DFT results

Task: estimate the r²SCAN result for PbZnSSe in P4/mmm.
Answer: volume 23.4 Å3/atom

Q: What does r²SCAN give for ordered Mo0.75W0.25Si2 in Immm (+1.5% biaxial strain in the (010) plane)?
A: The maximum distance from Si to its first-shell neighbors is 2.661 Å and the strain perpendicular to the (010) plane is -0.482 %.

Task: estimate the PBE+D3(BJ) result for Se in P3121.
Answer: polycrystalline shear modulus in the Voigt-Reuss-Hill approximation 20.18 GPa, VRH Young's modulus 49.28 GPa and energy relative to the P3221 phase 0.01 meV per atom
Experiment gives it a shear modulus of 9 GPa and a Young's modulus of 24 GPa.

Task: estimate the PBE+D3(BJ) result for ordered In0.5Ga0.5AlO3 in Cm (+4.5% biaxial strain in the (100) plane) (remark: doubtful).
Answer: harmonic mean of the directional hole effective masses 3.078 m_0

Q: What does r²SCAN give for Sr4CuCrO6 in Cmcm?
A: The magnetic moment per atom is 0.00 μB per atom.

Task: estimate the HSE06@PBE result for Ga4Al2P3As3 in P3m1 (-1% uniaxial strain along [11-20]).
Answer: calculated electronic band gap 1.58 eV

Task: estimate the HSE06@PBE result for β-MgSO4.
Answer: calculated electronic band gap 7.79 eV

Task: estimate the PET-OMat-S (machine-learned potential) result for ordered Ge0.25Si0.75 in P-4m2 (remark: without LO-TO splitting).
Answer: top zone-centre optical mode 480 cm-1
In experiments on Ge0.25Si0.75 (diamond-type random alloy, Fd-3m), the highest zone-centre phonon is 502 cm⁻¹ (film, 300 K, Raman scattering).

Q: What does mBJ give for Na3SbS4 in P-421c (at 3 GPa)?
A: The calculated electronic band gap is 2.72 eV.

Q: What does r²SCAN+rVV10 give for WVS2Te2 in P3m1 (+1.5% biaxial strain in the (0001) plane)?
A: The magnetic moment per atom is 0.16 μB per atom.

Task: estimate the r²SCAN result for ordered Sc0.5In0.5N in R-3m.
Answer: average electron effective mass 0.73 m_0

Q: What does MS2 give for ordered Mg0.75Cd0.25Se0.5Te0.5 in Pmmm (remark: doubtful)?
A: The harmonic mean of the directional hole effective masses is 0.827 m_0.

Q: What does HSE06@PBE give for ordered GeS0.5Se0.5 in P21/m?
A: The calculated electronic band gap is 1.43 eV.
Experimentally, GeS0.5Se0.5 (alloy, Pnma) has a band gap of 1.38 eV (polarised absorption and photoreflectance).

Q: What does PBE give for ordered Ge0.75Si0.25O2 in Immm?
A: The average electron effective mass is 0.26 m_0.

Task: estimate the PBEsol result for ordered Na0.5Li0.5Ta0.5Nb0.5O3 in R3.
Answer: average electron effective mass 1.20 m_0

Q: What does optB88-vdW give for Rb4MoS4 in P-43m?
A: The average electron effective mass is 0.91 m_0.

Q: What does PBEsol give for ZnAl2 in I4/mmm (at 4 GPa)?
A: The density of electronic states g(E) within roughly 0.2 eV on either side of the Fermi level is 0.355 states/eV per atom and the mean Fermi velocity ⟨vF⟩ is 12.78 10⁵ m/s.

Task: estimate the PBE result for TiTa2NbO8 in C2/m.
Answer: calculated electronic band gap 0.00 eV

Q: What does LDA give for a 2D form of GaS (on the lattice of GaSe)?
A: The lowest zone-centre optic mode frequency (negative when imaginary) is 67.14 cm-1.

Q: What does mBJ give for CdSbInS4 in I-4 (on the lattice of CdSbGaS4)?
A: The calculated Eg (direct) is 1.634 eV.

Q: What does r²SCAN give for ScPb2NbO6 in Amm2 (-1% biaxial strain in the (001) plane)?
A: The harmonic mean of the directional hole effective masses is 0.605 m_0, the E(ε) − E(0) is 2.534 meV per atom and the average in-plane stress (tensile positive) is -2.675 GPa.

Q: What does PBE give for Cs3BiSbBr9 in P3m1 (+2.4% uniaxial strain along [1-100])?
A: The harmonic mean of the directional hole effective masses is 1.340 m_0, the E(ε) − E(0) is 0.650 meV per atom and the stress along the uniaxial loading direction (positive for tension) is 0.229 GPa.

Task: estimate the HSE06@PBE result for monoclinic HfO2 in P21/c (at 6 GPa).
Answer: calculated electronic band gap 6.11 eV
In experiments on HfO2 (monoclinic, P21/c) at ambient pressure, the band gap is 5.7 eV.

Q: What does optB88-vdW give for ordered GaSb0.75P0.25 in P-43m (+1% biaxial strain in the (001) plane)?
A: The density of electronic states g(E) within roughly 0.2 eV on either side of the Fermi level is 0.021 states/eV per atom.

Q: What does HSE06+D3(BJ) give for ordered Ga0.2Al0.8P0.8As0.2 in R3m (at 6 GPa)?
A: The calculated Eg (direct) is 3.004 eV.

Task: estimate the PBEsol result for KCO2 in C2/m (remark: doubtful).
Answer: average electron effective mass 3.71 m_0

Q: What does r²SCAN give for Ge2SeTe in Cm (+3.6% shear strain between [100] and [010]) (remark: doubtful: a label or description may not fit the structure that was computed)?
A: The E(ε) − E(0) is 1.651 meV per atom and the shearing stress is 0.553 GPa.

Q: What does LAK give for Au2AgInSn4 in P2/m?
A: The calculated electronic band gap is 0.00 eV.

Task: estimate the r²SCAN result for WO3 in P-421m.
Answer: calculated Eg (direct) 1.504 eV
When WO3 (P21/c) is measured, the smallest direct gap is 3.5 eV (direct optical gap, photoelectrochemical).

Q: What does PET-OMAD-S (machine-learned potential) give for In4Se3 in Pnnm (+3.6% biaxial strain in the (001) plane)?
A: The volume is 28.2 Å3/atom.

Q: What does PBE+D3(BJ) give for In4TeSe2S in P3m1 (remark: doubtful: the gap is so narrow that the bands may be inverted)?
A: The harmonic mean of the directional hole effective masses is 0.175 m_0.

Q: What does PBE+D3(BJ) give for PbZnO2 in P4/nmm (+1% biaxial strain in the (001) plane)?
A: The volume is 18.3 Å3/atom.